Calculated properties

Crystal, Space group, Functional, Average volume per atom [Å3/atom], expt.
YScInN3, Imm2, r2SCAN meta-GGA, 13, -
monoclinic ordered Sn0.125Ge0.25Si0.625, "Cm, No. 8", r2SCAN meta-GGA, 22, -
orthorhombic Ni2PdAu, "Pmm2, No. 25", DFT (PBE), 14, -
cubic YTh3, "Pm-3m, No. 221", r2SCAN+D3(BJ), 32, -
Ag2IBr, P4/nmm, DFT (PBE), 27, -
cubic Ti2MoAl, "Fm-3m, No. 225", DFT (PBEsol), 16, -
rhombohedral BiSbTe3, "R3m, No. 160", PBE+D3(BJ), 33, -
tetragonal LaSnPb2, "P4/mmm, No. 123", DFT (PBE), 30, -
hexagonal Li3P, P63/mmc, SevenNet-l3i5+D3(BJ) (machine-learned potential), 14, "volume 14.63 Å³/atom (167 K, diffraction)"
cubic ordered Mg0.25Zn0.75O, "Pm-3m, No. 221", rigid-ion Morse (force field), 9, -
rhombohedral ordered PbS0.5Se0.5, "R-3m, No. 166", DFT (PBE), 28, -
orthorhombic Y2Sc2AlPN4, "Imm2, No. 44", PET-OMat-S (machine-learned potential), 15, -